Computed values

crystal; space group; case; experimental value; theory; remark; volume [Å^3/atom]
Co10NiCu; P3m1; +0.8% biaxial strain in the (0001) plane; -; MACE-MPA-0 (machine-learned potential); -; 11.1
ordered SnSe₁.₂₅S₀.₇₅; Cm; -; -; PBEsol; -; 25.2
L12 PtFe₃; Pm-3m; -; volume 12.97 Å³/atom (diffraction); MACE-MPA-0 (machine-learned potential); -; 13.1
beta-Cu₂HgI₄; -; +2.4% [110] uniaxial strain; unstrained Cu2HgI4 (I-42m): volume 32.45 Å³/atom (diffraction); PET-MAD-S 1.6+D3(BJ) (machine-learned potential); -; 32.3
SnSi₂CGe₂; Imm2; biaxial ε∥ = -2.4%, (010) plane; -; PET-OMAD-S (machine-learned potential); -; 18.3
WTiO4; Cmmm; -; -; PBE; -; 11.1
ordered AlP₀.₅As₀.₅; P3m1; -; -; SevenNet-0 (machine-learned potential); -; 22.1
Pd-Fe compound PdFe₂; Immm; -; -; vdW-DF2; doubtful: it relaxed to a cell whose proportions differ from the given one's by over 8%; 14.6
Li-Pb compound Li₃Pb; Fm-3m; -; volume 18.69 Å³/atom (diffraction); PET-OMAD-S (machine-learned potential); -; 18.1
C₅Si₇; P3m1; at 6 GPa; -; GFN1-xTB (tight binding); -; 12.4
Al₄N₃P; P3m1; -; -; PET-OMat-S (machine-learned potential); -; 12.6
SrFCl; F-43m; -; SrFCl (P4/nmm): volume 19.74 Å³/atom (diffraction); PBE; -; 23.6